Calculated properties

formula; symmetry; case; method; remark; result; measured
antifluorite Rb2Se; -; at 4 gigapascals; HSE06@PBE; -; computed band gap 2.99 eV; -
AuBr; -; sheet, biaxial strain ε∥ = +2%; SevenNet-l3i5 (machine-learned potential); doubtful: it relaxed to a cell whose proportions differ from the given one's by over 8%; "energy relative to the unstrained cell 1.807 meV/atom; mean in-plane stress, positive in tension 0.272 N/m"; -
Ba2AlTaO6; Fm-3m, cubic; -; GGA-PBEsol; -; lowest optical phonon at the zone centre (negative if imaginary) 135.1 cm⁻¹; -
PtS2; P-3m1, trigonal; +1.6% [1-100] uniaxial strain; r2SCAN+rVV10; doubtful: it relaxed to a cell whose proportions differ from the given one's by over 8%; volume 18.7 Å³/atom; unstrained PtS2 (P-3m1): volume 18.26 Å³/atom (diffraction)